Computed values

At the r²SCAN level, a neutral Ti vacancy in Ti2CrRh [P4/mmm] (32-atom cell) shows a N(E) within ~0.4 eV of EF of 0.598 states/eV per atom, an electron spin polarization in an energy window around EF of -57.16 %, a net spin magnetic moment per cell of 10.33 Bohr magnetons and a largest on-site spin moment of 2.271 Bohr magnetons. At the HSE06+D3(BJ) level, Pd substituting for Si in orthorhombic SiSe2 [Ibam] (1 in 16) shows a calculated gap between the highest occupied and lowest unoccupied levels of 1.293 eV. At the r²SCAN level, the neutral V_{Al} defect (site 2 of 2) in CaAg6Al6 [#12] (26-atom host supercell, chemical potentials taken from the elemental phases) shows a ΔEf of 0.6 eV. According to HSE, the As_{Ge} defect (site 2 of 2) in ordered Ba0.5Ca0.5RhGe [#99] (1 of 8 replaced) has a substitutional energy of -0.5 eV. At the HSE level, a Hg3Se2Te(010) slab [#9] (slab thickness = 6.7 Å) shows an ionization energy of 5.6 eV. At the r²SCAN+rVV10 level, a two-dimensional crystal of SnSi4C3Ge2 [#44] (2 monolayers) (remark: doubtful: two programs disagree under rev-vdW-DF2) shows a cleaving energy of 0.4 J m-2. At the GGA-PBEsol level, ordered KAlSe1.5S0.5 [#1] shows a mh* (harmonic average over directions) of 1.239 m0, a highest phonon frequency at q = 0 for the cell used in the calculation of 470.4 1/cm, a median photon energy hν for optical transitions of 6.234 eV and a ΔE_mix vs. C2/c KAlS2 and C2/c KAlSe2 of 1.577 meV per atom. According to BEEF-vdW, ordered Sc2Ni3Sn1.5Ge0.5 [#6] has an average volume per atom of 17 Å^3/atom. According to GGA-PBEsol, the neutral V_{Fe} defect in Fe3GaGe2 [#191] (36 atoms/cell) has a N(E) within ~0.4 eV of EF of 0.645 states/eV per atom, an electron spin polarization in an energy window around EF of -46.33 %, a net spin magnetic moment per cell of 24.04 Bohr magnetons and a largest on-site spin moment of 1.620 Bohr magnetons. At the optB88-vdW level, Cr2Pd4AgAu [#139] shows a N(E) within ~0.4 eV of EF of 0.875 states/eV per atom, an electron spin polarization in an energy window around EF of 66.91 % and a largest on-site spin moment of 3.323 Bohr magnetons. According to B3PW91, the neutral Br_{i} defect in WCl3Br [#71] (30 atoms/cell) (remark: doubtful) has a calculated largest spacing between adjacent energy levels near the Fermi level of 1.162 eV. At the HSE level, the P_{O} defect (site 1 of 4) in CaGa4O7 [#15] (1 of 14 replaced) (remark: doubtful: it includes the strain energy of another functional's geometry) shows a substitutional energy of 5.7 eV. In experiments on bulk PdSe2 (layered pentagonal, Pbca), the band gap is 0.5 eV (optical transmission and reflection). At the HISS level, the (11-20) surface of 1T-PdSe2 [P-3m1] (3.8 Å film) (remark: doubtful) shows a calculated band gap of 0.3 eV. At the HISS level, RhBiS2 [#166] shows a N(E) within ~0.4 eV of EF of 0.117 states/eV per atom, a GH of 27.51 GPa, a Young's modulus (Voigt–Reuss–Hill average) of 75.71 GPa, an elastic stiffness constant C11 of 156.5 GPa, an elastic stiffness constant C12 of 76.00 GPa and an elastic stiffness constant C13 of 53.34 GPa. According to LDA, BaCu2O2 [I41/amd] (remark: doubtful: it includes the strain energy of another functional's geometry) has a ΔEf of -1.6 eV/atom. According to MS0, the Tl_{Ga} defect (5-fold site) in SrIn4Ga3 [#123] (1 of 12 replaced) has a N(E) within ~0.4 eV of EF of 0.334 states/eV per atom.